First-principles data

HSE run on monoclinic Cu₂S₃Si in No. 9, at 2.5 GPa finished: calculated energy band gap = 2.66 eV; vs measured: Cu2S3Si (Cc) at ambient pressure: band gap 2.56 eV (powder)
HSE run on Ag₂MnO₆S in No. 146 finished: calculated energy band gap = 2.63 eV
HSE run on Mn-Fe-Co-Ni compound MnFe₂CoNi in No. 42, +1% uniaxial strain along [010] finished: calculated energy band gap = 0.00 eV
HISS run on V6MnCo in Cmmm, at 2.5 GPa finished: calculated energy band gap = 0.00 eV
evGW0@r2SCAN run on C₈H₁₈N₂O₄ in No. 12, at 2 GPa finished: calculated energy band gap = 8.44 eV
r²SCAN run on ordered Cd₂SnS₀.₅Te₂.₅ in No. 156, on the lattice of Pb4Sn2STe5 (remark: doubtful: the gap is so narrow that the bands may be crossed or inverted) finished: calculated energy band gap = 0.13 eV
vdW-DF2 run on Zr-Nb-Mn compound ZrNb₂Mn in No. 123, +4.5% uniaxial strain along [110] finished: calculated energy band gap = 0.00 eV
HISS run on Ru4CoAu4 in I4/mmm, -3.6% biaxial strain in the (100) plane, other dimensions held finished: calculated energy band gap = 0.00 eV